First-principles data

Task: estimate the PBEsol result for TlZnSbBr6 (P312, #149) (keeping the TlCdSbBr6 lattice).
Answer: calculated E_gap 2.57 eV

Q: What does DSH give for InGa5P2As4 (Pm, #6) ((001) in-plane biaxial strain of -1.2%)?
A: The calculated E_gap is 1.57 eV.

Task: estimate the r²SCAN+rVV10 result for VSeTe (P3m1, #156).
Answer: calculated E_gap 0.00 eV

Q: What does HSE06 give for a 2D slab of C3NH5Br?
A: The calculated E_gap is 5.19 eV.

Task: estimate the HSE12+SOC result for Ca2MgHg4Ga3 (P-4m2, #115).
Answer: calculated E_gap 0.00 eV

Q: What does r²SCAN give for In2Al2NAs3 (Pmm2) (+2% uniaxial strain along [001], other dimensions held)?
A: The calculated E_gap is 0.00 eV.

Q: What does HSEsol give for C7H7IN2S (P-1, #2) (at p = 2 GPa)?
A: The calculated E_gap is 3.93 eV.

Task: estimate the HSE06@PBE result for CdZnTe2 (R3m, #160) ((0001) in-plane biaxial strain of -3%).
Answer: calculated E_gap 1.56 eV

Q: What does r²SCAN give for Ga4Al3As7 (R3, #146) (at p = 4 GPa)?
A: The calculated E_gap is 1.70 eV.

Task: estimate the HSE06 result for Co2Au10InSn3 (Cm, #8) (ferromagnetic) (remark: doubtful: it relaxed to a cell whose proportions differ from the given one's by over 8%).
Answer: calculated E_gap 0.00 eV

Q: What does r²SCAN give for AlB2 (aluminium diboride) (P6/mmm, #191) (+2% strain along [1-100], no Poisson relaxation)?
A: The calculated E_gap is 0.00 eV.

Task: estimate the HSE06 result for NaAgBaFeV2O8 (P3m1) (+1% biaxial strain in the (0001) plane) (remark: doubtful: a missing or small moment may come from starting with too little spin, or none).
Answer: calculated E_gap 3.01 eV

Task: estimate the PBEsol+U result for cubic SrTiO3 (Pm-3m) (+2.4% biaxial strain in the (111) plane).
Answer: calculated E_gap 1.99 eV
Measurements on unstrained SrTiO3 (perovskite, Pm-3m) find a band gap of 3.3 eV.

Task: estimate the r²SCAN result for BaCaSn2O6 (P4/mmm, #123).
Answer: calculated E_gap 2.05 eV

Q: What does r²SCAN50 give for AgZnTaO4 (I-4, #82)?
A: The calculated E_gap is 6.82 eV.

Q: What does PBEsol+DMFT give for TiNi2Pt (P4/mmm) (+3% biaxial strain in the (001) plane)?
A: The calculated E_gap is 0.00 eV.

Task: estimate the HSE06 result for ScPd5As (P4/mmm, #123).
Answer: calculated E_gap 0.00 eV

Task: estimate the HSE06 result for Fe2PtAl3 (P4/mmm, #123).
Answer: calculated E_gap 0.00 eV

Q: What does WC give for MgTiO3 (Cmcm)?
A: The calculated E_gap is 1.92 eV.
In the lab, MgTiO3 (geikielite, R-3) shows a band gap of 3.7 eV.

Q: What does HSE06 give for MgZn3TeSe3 (Cm)?
A: The calculated E_gap is 2.04 eV.

Task: estimate the HSE06 result for Cs3ReO4 (I-42m, #121).
Answer: calculated E_gap 3.00 eV

Task: estimate the r²SCAN result for Sr2Co2CuO5 (Amm2, #38) (keeping the Ca2Co2CuO5 lattice).
Answer: calculated E_gap 0.00 eV

Q: What does HSE12s give for Ni3AgSn3 (Cm, #8)?
A: The calculated E_gap is 0.00 eV.

Q: What does TASK give for SnPbSeTe (P4/nmm, #129) ((001) in-plane biaxial strain of -0.75%)?
A: The calculated E_gap is 0.34 eV.